Calculated properties

## monoclinic NbTiN2 (C2/m), -1.6% axial strain in the [100] direction
DFT-LDA results
lattice parameter a: 15.40 Å
unit-cell edge length b: 3.021 Å
lattice constant c: 5.280 Å
D_calc: 7.251 g/cm³
nearest-neighbor distance averaged over all atoms: 2.103 Å
distance from titanium to the closest atom in its first coordination shell: 2.061 Å

## monoclinic tungsten sulfide selenide (Cm), under biaxial strain of +1% in the (001) plane
PBE+D3(BJ) results
lattice parameter a: 5.629 Å
unit-cell edge length b: 9.743 Å
lattice constant c: 6.482 Å
D_calc: 8.597 g/cm³
nearest-neighbor distance averaged over all atoms: 2.454 Å
distance from sulfur to the closest atom in its first coordination shell: 2.407 Å

## orthorhombic CuCo (Pmm2), under biaxial strain of -0.75% in the (001) plane
DFT (PBEsol) results
lattice parameter a: 2.454 Å
unit-cell edge length b: 3.525 Å
lattice constant c: 7.523 Å
D_calc: 9.374 g/cm³
nearest-neighbor distance averaged over all atoms: 2.446 Å
distance from copper to the closest atom in its first coordination shell: 2.438 Å

## orthorhombic AlGa2N3 (Imm2), +1% axial strain in the [010] direction
r2SCAN meta-GGA results
lattice parameter a: 3.154 Å
unit-cell edge length b: 9.547 Å
lattice constant c: 4.425 Å
D_calc: 5.196 g/cm³
nearest-neighbor distance averaged over all atoms: 1.910 Å
distance from aluminum to the closest atom in its first coordination shell: 1.890 Å

## monoclinic VNaPO5 (C2/c), spin-unpolarized
r2SCAN meta-GGA results
lattice parameter a: 6.523 Å
unit-cell edge length b: 8.446 Å
lattice constant c: 6.891 Å
D_calc: 3.560 g/cm³
nearest-neighbor distance averaged over all atoms: 1.693 Å

## ReWS4, sheet, uniaxial strain ε_xx = -1%, x ∥ shortest lattice vector
r2SCAN meta-GGA results
lattice parameter a: 3.204 Å
unit-cell edge length b: 5.533 Å
nearest-neighbor distance averaged over all atoms: 2.389 Å
vertical distance between the top and bottom atoms: 3.173 Å
distance from rhenium to the closest atom in its first coordination shell: 2.372 Å
longest Re bond length in the first coordination shell: 2.408 Å

## Sr4CuCoN4 (C2/m), -0.5% biaxial strain in the (001) plane
r2SCAN meta-GGA results
lattice parameter a: 13.05 Å
unit-cell edge length b: 3.814 Å
lattice constant c: 7.623 Å
D_calc: 4.843 g/cm³
nearest-neighbor distance averaged over all atoms: 2.082 Å
distance from cobalt to the closest atom in its first coordination shell: 1.668 Å

## tetragonal TiSnPb2O6 (I4mm)
DFT (PBEsol) results
lattice parameter a: 5.657 Å
lattice constant c: 8.084 Å
D_calc: 8.690 g/cm³
nearest-neighbor distance averaged over all atoms: 2.076 Å

## cubic potassium hexachlorotantalate(IV) (Fm-3m), under 1 GPa pressure
DFT (PBEsol) results
lattice parameter a: 9.612 Å
D_calc: 3.529 g/cm³
nearest-neighbor distance averaged over all atoms: 2.609 Å
distance from tantalum to the closest atom in its first coordination shell: 2.383 Å
longest Ta bond length in the first coordination shell: 2.383 Å
volume change: -5.106 %
experimental value: K2TaCl6 (Fm-3m) at ambient pressure: a = 9.993 Å (293 K, diffraction); K2TaCl6 (phase not stated) at ambient pressure: density = 3.017 g/cm³

## orthorhombic ordered Mo0.75W0.25S2 (Imm2)
PBE+D3(BJ) results
lattice parameter a: 3.150 Å
unit-cell edge length b: 24.18 Å
lattice constant c: 5.457 Å
D_calc: 5.817 g/cm³
nearest-neighbor distance averaged over all atoms: 2.400 Å

## rhombohedral NaSbTe2 (R-3m), +2.4% axial strain in the [0001] direction
DFT (PBEsol) results
lattice parameter a: 4.332 Å
lattice constant c: 23.07 Å
D_calc: 5.313 g/cm³
nearest-neighbor distance averaged over all atoms: 3.108 Å
distance from antimony to the closest atom in its first coordination shell: 3.060 Å
longest Sb bond length in the first coordination shell: 3.060 Å
experimental value: unstrained NaSbTe2 (cubic, Fm-3m): density = 5.24 g/cm³ (calculated from lattice parameters; quenched, metastable)

## orthorhombic ReW3 (Immm), +0.8% axial strain in the [010] direction
r2SCAN meta-GGA results
lattice parameter a: 3.143 Å
unit-cell edge length b: 4.497 Å
lattice constant c: 8.903 Å
D_calc: 19.47 g/cm³
nearest-neighbor distance averaged over all atoms: 2.717 Å
distance from tungsten to the closest atom in its first coordination shell: 2.710 Å